γ-germanium(IV) nitride by revTPSS → lattice parameter a 8.266 Å [experiment: a = 8.213 Å (powder, X-ray diffraction)]
perovskite sodium trifluoromanganate by PBE+U → G (polycrystalline average) 25.9 GPa, E<sub>iso</sub> 67.6 GPa, isotropic transverse contraction ratio 0.304, elastic stiffness coefficient c<sub>11</sub> 106 GPa, elastic stiffness coefficient c<sub>12</sub> 37.3 GPa, elastic stiffness coefficient c<sub>13</sub> 45.2 GPa
WCl6 (R-3) by GGA-PBEsol → lattice parameter a 6.243 Å, c-axis lattice parameter 16.860 Å [experiment: a = 6.088, c = 16.68 Å (α)]
barium gadolinium niobate (I4/m) by HSE06+D3 → electronic part of the relative permittivity (ε<sub>el</sub>) 4.29